Calculated properties

CsRbCu₄Cl₄I₂ [Pm] by DFT-PBEsol => volume per atom 27.0 Å³/atom
Ag₃In₂ [P3̄m1] by AM05 => volume per atom 20.4 Å³/atom
In4Ga2Te3Se3 [P3m1] by r²SCAN+D4 => volume per atom 31.1 Å³/atom
Ge₂H₂Cl₄ [P2₁/c] by DFT (LDA) => volume per atom 19.3 Å³/atom
Sn₃As₂Se₆ [P3̄1m] by DFT-r2SCAN => volume per atom 27.0 Å³/atom
β-cristobalite-type GeO2 [I-42d] by Hartree-Fock => volume per atom 17.4 Å³/atom; vs experiment: GeO2 (P42/mnm): volume 9.26 Å³/atom (diffraction)
MnAgGa₂Te₄ [I4̄2m] by DFT-r2SCAN => volume per atom 31.4 Å³/atom
MgCdZnHgSe₄ [Pmm2] by DFT-r2SCAN => volume per atom 26.7 Å³/atom
ScAl₆GaAs₈ [P3m1] by DFT-r2SCAN => volume per atom 23.5 Å³/atom
Sc₂Se [P3̄m1] by rev-vdW-DF2 => volume per atom 22.2 Å³/atom
InGa₅N₃As₃ [Pmm2] by SevenNet-0 (machine-learned potential) => volume per atom 18.3 Å³/atom
CaLa₅S₈ [I4̄] by DFT-HSE06 => volume per atom 23.5 Å³/atom
PtS2 [R-3m] by HSE06+D3 => volume per atom 21.8 Å³/atom; vs experiment: PtS2 (P-3m1): volume 18.26 Å³/atom (diffraction)
NpOI [P4/nmm] by HSE06+D3(BJ) => volume per atom 23.0 Å³/atom; vs experiment: volume 25.14 Å³/atom (diffraction)
ZrMoSi₂C₄ [P3m1], P3m1 ordering, 10% unlike pairs by r²SCAN+D3(BJ)-ATM => volume per atom 12.3 Å³/atom
URuSb2 [P4/nmm] by DFT-HSE06 (remark: doubtful) => volume per atom 22.4 Å³/atom
Ti₆P₃Se₄S₂ [C2/m] by r²SCAN+D3(BJ) => volume per atom 18.5 Å³/atom
cubic GeTe [Fm3̄m] by DFT-PBEsol => volume per atom 25.8 Å³/atom; vs experiment: volume 27.27 Å³/atom (diffraction)
Cs₃NiO₂ [P4₂/mnm] by SevenNet-0 (machine-learned potential) => volume per atom 29.7 Å³/atom
MoO3 [Cmcm], -0.8% biaxial strain in the (100) plane by DFT (LDA) => volume per atom 11.7 Å³/atom; vs experiment: unstrained MoO3 (Pnma): volume 12.68 Å³/atom (diffraction)
Lu2Cu2SrPbS6 [Amm2] by AM05 => volume per atom 20.3 Å³/atom
Gd₃NbO₇ [C222₁], at 15 GPa by DFT-r2SCAN => volume per atom 12.6 Å³/atom
ordered Sn₀.₅Si₀.₅O₂ [P312], +1.5% biaxial strain parallel to (0001) by CHGNet 0.3.0 (machine-learned potential) => volume per atom 20.3 Å³/atom
In₈AlGaAs₁₀ [Cm], +2% [010] uniaxial strain by PET-OMAD-S (machine-learned potential) => volume per atom 27.3 Å³/atom
ReMo₃SSe₇ [Pm] by r²SCAN+D3(BJ) => volume per atom 20.1 Å³/atom
ordered Zr₀.₇₅Ti₀.₂₅Se₂ [Imm2] by DFT-PBEsol => volume per atom 25.0 Å³/atom
MnPt₂Co₃ [C2/m], +0.75% [010] uniaxial strain by PET-OMat-S (machine-learned potential) => volume per atom 12.1 Å³/atom
Mg₂Hg₂ZnS₅ [R3m] by PET-OMat-S (machine-learned potential) => volume per atom 24.0 Å³/atom
Sr2RuFeSe6 [C2/m] by DFT-PBEsol (remark: not the ground state) => volume per atom 22.0 Å³/atom
Sb₄SSe₃Te₂ [R3m], -3% biaxial strain parallel to (0001) by rev-vdW-DF2 => volume per atom 27.5 Å³/atom
CTe₂ [P4₂/mnm] by r²SCAN+D3(BJ) => volume per atom 36.5 Å³/atom
CsVN2 [Fd-3m] by PET-MAD-S 1.6 (machine-learned potential) => volume per atom 18.0 Å³/atom